## Ta₃Mo₃S₅NSe₆, 2D slab, middle pair
mBEEF results
remark: doubtful: it includes the strain energy of another functional's geometry
pair interaction energy (negative = attractive): -0.485 eV

## tricalcium dinitride(112̄0) slab (P3̄m1, #164), 11.5 Å thick film
r²SCAN results
electron affinity: 1.85 eV

## CaP2O4H4 (C2/c)
r²SCAN+D3(BJ) results
unit cell dimension a: 14.84 angstrom
unit-cell parameter b: 5.671 angstrom
unit-cell edge length c: 6.517 angstrom

## VCoPtPd (I4̄m2, #119)
BEEF-vdW results
remark: doubtful
density of states within about 0.4 eV of the Fermi energy: 1.035 states/eV per atom
degree of spin polarisation around E_F: -49.06 %
maximum spin magnetic moment on a single atom: 1.342 Bohr magnetons

## BaSr₂Ca₃(110) slab (P4/mmm, #123), 9.7 Å thick film
HSE results
remark: doubtful: it includes the strain energy of another functional's geometry
γ_surf: 0.38 J m⁻²

## LaFeCoAsN (Cmc2₁, #36)
PBEsol+DMFT results
largest long-lived d-shell local moment in the paramagnetic state: 0.981 Bohr magnetons
largest instantaneous d-shell magnetic moment: 2.027 Bohr magnetons
quasiparticle mass enhancement 1/Z: 1.857

## CsFe₂Se₃ (Cmcm, #63)
r²SCAN results
density of states within about 0.4 eV of the Fermi energy: 0.519 states/eV per atom
degree of spin polarisation around E_F: 48.48 %
maximum spin magnetic moment on a single atom: 2.321 Bohr magnetons
observed: ordered moment 1.71 μB (for Fe, at 4 K, by neutron diffraction, on a single crystal)

## CuNiZn₂Si (P2/m, #10)
HSEsol results
volume: 13.1 Å^3/atom

## Si₂CSn(100) slab (Fmm2, #42), 12.8 Å thick film
r²SCAN+SOC results
E_vac − E_VBM: 4.90 eV

## YCuSi₃ (P2/m, #10)
HSE results
calculated E_gap: 0.00 eV

## VNi (P4/nmm, #129)
MVS results
density of states within about 0.2 eV of the Fermi energy: 0.742 states/eV per atom
average v_F: 3.048 10⁵ m/s

## CsCu₂Cl₂I(100) slab (P2₁/m, #11), 7.1 Å thick film
GGA-PBEsol results
E_vac − E_VBM: 4.37 eV